{"formula": "wurtzite BP", "sg": "P6₃mc", "case": "at 4 GPa", "xc": "DFT (PBEsol)", "calculated smallest direct gap [eV]": 2.696, "experiment": "BP (F-43m): smallest direct gap = 4.25 eV (film, photo- and electroreflectance)"}
{"formula": "rocksalt LiF", "case": "+2% biaxial strain in the (111) plane", "xc": "PBEsol0", "calculated smallest direct gap [eV]": 11.71, "experiment": "unstrained LiF (Fm-3m): band gap = 13.6 eV (direct)"}
{"formula": "AlIn₂Sb₃", "sg": "Imm2", "xc": "HSE06@PBE", "calculated smallest direct gap [eV]": 0.854}
{"formula": "ordered In₀.₅Ga₀.₅N", "sg": "R3m", "case": "+1% uniaxial strain along [0001], other dimensions held", "xc": "hybrid DFT (HSE06)", "calculated smallest direct gap [eV]": 1.230, "experiment": "In0.5Ga0.5N (alloy, wurtzite, P63mc): band gap = 1.75 eV (film, 295 K, optical absorption)"}
{"formula": "AlH3", "sg": "R-3c", "case": "at 10 GPa", "xc": "GW (G0W0@PBE)", "calculated smallest direct gap [eV]": 5.317, "experiment": "AlH3 (R-3c) at ambient pressure: optical gap = 3.72 eV (powder, UV-vis diffuse reflectance absorption edge)"}
{"formula": "vacancy-ordered double perovskite SnRb₂Cl₆", "case": "at 1.5 GPa", "xc": "GW (G0W0@PBE)", "calculated smallest direct gap [eV]": 4.847, "experiment": "SnRb2Cl6 (Fm-3m) at ambient pressure: optical gap = 4.42 eV (powder, diffuse reflectance)"}
{"formula": "rocksalt SrTe", "sg": "Fm-3m", "case": "+3.6% biaxial strain in the (111) plane, other dimensions held", "xc": "WC", "calculated smallest direct gap [eV]": 2.368, "experiment": "unstrained SrTe (Fm-3m): smallest direct gap = 3.6 eV (optical spectroscopy)"}
{"formula": "AlB2P3", "sg": "I-4m2", "xc": "GW (G0W0@PBE)", "calculated smallest direct gap [eV]": 1.505}
{"formula": "rock-salt SrO", "sg": "Fm-3m", "xc": "GW (G0W0@PBE)", "calculated smallest direct gap [eV]": 5.044, "experiment": "smallest direct gap = 5.79 eV (NaCl type, single crystal, 2 K, direct gap at X point)"}
{"formula": "ordered Sc₀.₅In₀.₅N", "sg": "P-4m2", "xc": "r²SCANh", "calculated smallest direct gap [eV]": 3.005}
{"formula": "alpha-Zr₂N₂S", "case": "+1.5% biaxial strain in the (0001) plane", "xc": "DFT (LDA)", "calculated smallest direct gap [eV]": 1.459}
{"formula": "cubic SrF₂", "xc": "DFT (PBE)", "calculated smallest direct gap [eV]": 7.159}
{"formula": "B4C3", "sg": "R-3m", "xc": "DFT (PBEsol)", "calculated smallest direct gap [eV]": 2.235}
{"formula": "CuAu-ordered GaP₀.₅As₀.₅", "xc": "PBE0", "calculated smallest direct gap [eV]": 2.563, "experiment": "GaP0.5As0.5 (alloy, F-43m): smallest direct gap = 2.04 eV (polycrystal, 1e+17 carriers per cm³, 300 K, electroreflectance)"}
{"formula": "wurtzite InP", "xc": "HSE06@PBE", "calculated smallest direct gap [eV]": 1.397, "experiment": "InP (P63mc): band gap = 1.42 eV (nanostructure, 300 K, photoluminescence)"}
{"formula": "ZnBeSeTe", "sg": "P3m1", "case": "+0.75% biaxial strain in the (0001) plane", "xc": "HSE06@PBE", "calculated smallest direct gap [eV]": 2.157}
{"formula": "GaLiO₂", "sg": "I4₁/amd", "case": "on the lattice of LiInO2", "xc": "HSE06@PBE", "calculated smallest direct gap [eV]": 3.537, "experiment": "unstrained GaLiO2 (Pna21): band gap = 5.2 eV"}
{"formula": "SnTiS₄", "sg": "I-4", "xc": "GLLB-SC", "calculated smallest direct gap [eV]": 2.313}
{"formula": "AuYO₂", "sg": "P6₃/mmc", "xc": "DFT (LDA)", "calculated smallest direct gap [eV]": 2.523}
{"formula": "ordered Si₀.₅Ge₀.₅", "sg": "Pmma", "case": "-1% biaxial strain in the (001) plane", "xc": "GW (G0W0@PBE)", "calculated smallest direct gap [eV]": 1.105}
{"formula": "ordered Mg₀.₅Cd₀.₅Se", "sg": "P3m1", "case": "on the lattice of MgZnSe2", "xc": "MS2", "calculated smallest direct gap [eV]": 2.078}
{"formula": "wurtzite GaN", "sg": "P6₃mc", "case": "+0.75% biaxial strain in the (0001) plane", "xc": "mBJ", "calculated smallest direct gap [eV]": 3.055, "experiment": "unstrained GaN (wurtzite, P63mc): band gap = 3.4 eV (optical)"}
{"formula": "galena (PbS)", "sg": "Fm-3m", "case": "at 1 GPa", "xc": "DFT (PBEsol)", "remark": "doubtful: the gap is so narrow that the bands may be crossed or inverted", "calculated smallest direct gap [eV]": 0.136, "experiment": "PbS (rocksalt, Fm-3m) at ambient pressure: smallest direct gap = 0.41 eV (300 K, direct)"}
{"formula": "zincblende BeSe", "sg": "F-43m", "xc": "GW (G0W0@LDA)", "calculated smallest direct gap [eV]": 5.594, "experiment": "smallest direct gap = 5.5 eV (zincblende, direct gap at zone centre)"}
{"formula": "zincblende GaAs", "sg": "F-43m", "case": "at 1.5 GPa", "xc": "PBE+D3", "calculated smallest direct gap [eV]": 0.388, "experiment": "GaAs (sphalerite, F-43m) at ambient pressure: band gap = 1.43 eV (at Γ)"}
{"formula": "w-BN", "sg": "P6₃mc", "case": "at 3 GPa", "xc": "r²SCAN+D3(BJ)", "calculated smallest direct gap [eV]": 9.076, "experiment": "BN (hexagonal (h-BN), P63/mmc): smallest direct gap = 6.45 eV (film, doped, 300 K, photocurrent excitation spectroscopy)"}
{"formula": "BaS₃", "sg": "P-42₁m", "case": "-1% biaxial strain in the (110) plane", "xc": "HSE06@PBE", "calculated smallest direct gap [eV]": 2.357, "experiment": "BaS3 (P-421m): optical gap = 2.6 eV (give or take 0.1, at room temperature, from a Tauc plot of transmittance, on a polycrystalline film)"}
{"formula": "Al₂YN₃", "sg": "P-3m1", "xc": "PBE0@PBE", "calculated smallest direct gap [eV]": 3.391}
{"formula": "ordered In₀.₇₅Al₀.₂₅As", "sg": "P-4m2", "case": "on the lattice of In3AlP4", "xc": "HSE06@PBE", "calculated smallest direct gap [eV]": 1.495}
{"formula": "rhombohedral TiBaO₃", "sg": "R3m", "case": "-1.5% uniaxial strain along [0001]", "xc": "DFT (r2SCAN)", "calculated smallest direct gap [eV]": 2.933, "experiment": "unstrained TiBaO3 (tetragonal, P4mm): smallest direct gap = 3.13 eV (single crystal, 298 K, from k^2 extrapolation, optical absorption edge)"}
{"formula": "SnNaP", "sg": "P6₃mc", "xc": "GW (G0W0@PBE)", "calculated smallest direct gap [eV]": 1.846}
{"formula": "KLiTe", "sg": "P4/nmm", "xc": "mBJ+SOC", "calculated smallest direct gap [eV]": 3.831}